DFT results

Formula & Space group & observed & Theory & Volume [Å^3/atom] \\
\hline
Ru$_2$PtNi & C2/m, no. 12 & - & SevenNet-l3i5 (machine-learned potential) & 13.8 \\
SC16 GaAs & Pa-3 & GaAs (F-43m): volume = 22.59 Å³/atom (diffraction) & Tersoff (force field) & 20.9 \\
pyrite-type TiO2 & Pa-3 & TiO2 (P42/mnm): volume = 10.38 Å³/atom (diffraction) & rigid-ion Morse (force field) & 9.9 \\
Fe$_3$Co$_2$Ir$_2$In & Pmmm, no. 47 & - & GGA-PBEsol & 13.1 \\
TlSbPBr & R3m, no. 160 & - & PET-OMat-S (machine-learned potential) & 29.9 \\
KMo$_3$S$_3$ & P6$_3$/m, no. 176 & - & PET-OMAD-S (machine-learned potential) & 20.9 \\
SnSb2Se2Te2 & R3m & - & LDA & 28.3 \\
hexagonal-diamond Ge & - & Ge (Fd-3m): volume = 22.64 Å³/atom (298 K, diffraction) & SevenNet-l3i5 (machine-learned potential) & 23.9 \\